| Compound | Symmetry | System | Functional | Remark | Result | experimental value |
|---|---|---|---|---|---|---|
| lithium indium ditelluride | P3m1, #156 | - | PW91 | - | minimum optical phonon frequency ω_min at the Γ point (imaginary modes negative) 28.74 1/cm | - |
| InAl2GaPAs3 | Pm | +1.5% biaxial strain in the (001) plane, other dimensions held | RPBE | doubtful | hole conductivity effective mass (directional harmonic mean) 0.177 m0 | - |
| C2SiSn | P63mc, #186 | - | PBE+D3 | - | hole conductivity effective mass (directional harmonic mean) 0.540 m0 | - |
| GeNiPtSi | Pmn21, #31 | +1% uniaxial strain parallel to [010] | DFT-PBE | - | maximum distance from Ni to its first-shell neighbors 3.098 Å; mean strain normal to the load axis -0.410 % | - |
| Sn2TiSe3Te3 | P3m1 | - | DFT (LDA) | - | electronic density of states near the Fermi level (within about 0.2 eV) 0.418 states/eV per atom | - |
| Li6SiWTe8 | P-42m | -1.6% biaxial strain in the (001) plane | DFT-PBE | - | εzz (z normal to the (001) plane) 0.442 % | - |
| Cu2In2S3Se | C2, #5 | - | PET-MAD-S 1.6 (machine-learned potential) | - | Hill shear modulus 23.29 GPa; VRH-averaged elastic modulus E 62.57 GPa; Hill-averaged Poisson ratio 0.343; polycrystalline P-wave velocity 4.410 km/s; vt (polycrystal) 2.154 km/s; θD from the mean sound velocity 257.1 K | - |
| As3Lu4P | Pm-3m, #221 | - | DFT-PBEsol | - | ΔHf -1.50 eV per atom | - |
| CsRbSc2Se4 | C2/m | -1.5% uniaxial strain along [001] | SevenNet-0 (machine-learned potential) | - | E_strain 0.993 meV/atom; stress along the uniaxial loading direction (positive for tension) -0.722 GPa | - |
| Hf2S3Se | - | ultrathin sheet | DFT-HSE06 | - | calculated minimum direct energy gap 1.841 eV | - |
| Br3GaLa3 | Pm-3m, #221 | - | DFT-PBE | - | volume per atom 33.1 Å^3/atom | volume = 32.03 Å³/atom (diffraction) |
| Mn4InAlC2 | P-6m2 | on the lattice of Ti4InAlC2 | DFT-PBEsol | - | magnetization M 1.16 μ_B/atom | - |
| AlGaP2 | Cm, #8 | - | DFT-PBEsol | - | energy per atom referenced to the Cm-ordered phase with 44% unlike pairs 0.610 meV/atom | - |
| CrSe4Ta | - | ultrathin sheet, uniaxial Δa/a0 = -0.8%, with a the shortest lattice vector | DFT-PBEsol | - | electronic density of states near the Fermi level (within about 0.2 eV) 0.383 states/eV per atom; degree of spin polarisation around EF 12.56 %; largest atomic spin magnetic moment 2.477 Bohr magnetons; E_strain 0.559 meV/atom; uniaxial stress as force per unit width (positive for tension) -0.564 N/m | - |
| germanium disulphide | - | ultrathin sheet | HSE06@PBE | - | E_vac − E_VBM 6.29 eV | - |
| Pb3SeTe2 | C2/c | - | DFT-PBEsol | - | ρ_calc 8.334 g/cm³; mean NN distance 3.115 Å; unit cell dimension a 7.746 Å; lattice parameter b 13.45 Å; unit-cell edge length c 7.757 Å; interaxial angle β in the conventional cell 109.5 deg | - |